With DFT (PBEsol), we obtain for wurtzite gallium arsenide [P63mc] (uniaxially strained by +0.75% along [0001]) an a-axis lattice constant of 4.005 Å, a length of lattice vector c of 6.657 Å, a density of 5.194 g/cm3, an average nearest-neighbor distance of 2.463 Å, a smallest first-neighbour distance of arsenic of 2.463 Å and a longest As bond length in the first coordination shell of 2.482 Å. Experiment gives unstrained GaAs (F-43m) a density of 5.3 g/cm³ (298 K). Experiment gives unstrained GaAs (P63mc) a = 3.989, c = 6.564 Å (powder).
With r2SCAN meta-GGA, we obtain for InGa2AlSb4 [Pmm2] (uniaxially strained by -0.5% along [100]) an a-axis lattice constant of 4.394 Å, a unit-cell parameter b of 4.420 Å, a length of lattice vector c of 12.53 Å, a density of 5.242 g/cm3, an average nearest-neighbor distance of 2.686 Å and a smallest first-neighbour distance of indium of 2.800 Å.